PBE0 run on MnPS3 (space group C2/m), +2.25% uniaxial strain along [010], other dimensions held finished: computed smallest direct gap = 3.788 eV; vs observed: unstrained MnPS3 (layered MPS3 structure, C2/m): band gap 2.94 eV (5 K, optical)
PET-MAD-S 1.6 (machine-learned potential) run on Cd2HgTe3 (space group P3m1) finished: elastic constant C44 = 6.79 GPa, Poisson's ratio (Hill average) = 0.392, longitudinal speed of sound in a polycrystal = 2.789 km/s, transverse speed of sound in a polycrystal = 1.174 km/s, elastic Debye temperature = 120.5 K
DFT-LDA run on GaIn7Se7Te (space group P3m1), +3% shear strain between [11-20] and [1-100] finished: computed band gap = 0.00 eV
DFT (PBE) run on Co2AuBi (space group P21), at 4 GPa finished: magnetic moment = 0.72 μB per atom